DFT results

alpha-HfW2O8 by r2SCAN -> V/N 18 Å³/atom
Fe2CuGe2 (Pmma) by r2SCAN -> V/N 13 Å³/atom [observed: volume = 13.39 Å³/atom (diffraction)]
Sc2PtGe (P21/m) by r2SCAN -> V/N 19 Å³/atom
ScAgSn (P-62m) by r2SCAN -> V/N 21 Å³/atom [observed: volume = 20.94 Å³/atom (293 K, diffraction)]
PbNi7C32O32 (P1) by r2SCAN+rVV10 -> V/N 16 Å³/atom
LiSrBS3 (Pnma) by r2SCAN+rVV10 -> V/N 20 Å³/atom [observed: volume = 20.16 Å³/atom (diffraction)]
Sr5Si3 (I4/mcm) by r2SCAN -> V/N 32 Å³/atom [observed: volume = 32.17 Å³/atom (298 K, diffraction)]
BaSb2B2O7 (R32) by r2SCAN+rVV10 -> V/N 14 Å³/atom
AgInSnSe4 (I-4) by r2SCAN+rVV10 -> V/N 28 Å³/atom
B2 ZrCo, no spin by r2SCAN -> V/N 16 Å³/atom [observed: ZrCo (Pm-3m): volume = 16.09 Å³/atom (diffraction)]
K3NaSe2 (Ibam) by r2SCAN+rVV10 -> V/N 32 Å³/atom
SmTmO3 (Pnma) by r2SCAN+rVV10 -> V/N 14 Å³/atom